crystal, space group, method, remark, volume [Å³/atom], experiment
Ca₃LiO₆Os, R3̄c, vdW-DF3-opt2, -, 12.0, "volume 12.17 Å³/atom (290 K, diffraction)"
alpha-SnSe, Pnma, PBE+D3, -, 26.2, SnSe (Fm-3m): volume 27.27 Å³/atom (diffraction)
inverse spinel Fe₂MgO₄, Imma, HSE06+D3, D3 may have made this false, 10.2, Fe2MgO4 (P4122): volume 9.98 Å³/atom (diffraction)
LaIr3, R-3m, DFT-HSE06, -, 18.3, -
perovskite F₃KZn, -, rVV10, -, 13.8, volume 13.29 Å³/atom (diffraction)
CdI2-type MgI2, P-3m1, PBE0, -, 38.8, "volume 34.18 Å³/atom (150 K, diffraction)"
α-BeH₂, Ibam, DFT-r2SCAN, -, 7.8, volume 8.09 Å³/atom (diffraction)
zircon-type ErO₄V, -, r2SCAN+D4, -, 12.9, volume 13.17 Å³/atom (diffraction)
antifluorite Mg₂Si, -, "PET-OMat (a learned potential that was trained on PBE), at its own relaxed structure and not DFT's", -, 21.5, volume 21.34 Å³/atom (diffraction)
cubic Hf3N4, I-43d, OFR2, -, 10.6, volume 10.75 Å³/atom (diffraction)
PbTe₃Tl₄, I4/mcm, OFR2, -, 31.8, volume 31.96 Å³/atom (diffraction)
B₃HLiNaO₈Si, P2₁/c, B3LYP, -, 10.2, "volume 9.90 Å³/atom (298 K, diffraction)"
Bi₂O₆W, Pca2₁, DFT (LDA), -, 13.0, volume 13.55 Å³/atom (diffraction)
B₆Nd, Pm3̄m, optB88-vdW, -, 10.1, volume 10.05 Å³/atom (diffraction)
C54 TiSi2, Fddd, revPBE+D3, -, 13.2, volume 14.14 Å³/atom (diffraction)
A15 GeNb₃, Pm3̄n, BEEF-vdW, -, 17.2, volume 17.25 Å³/atom (diffraction)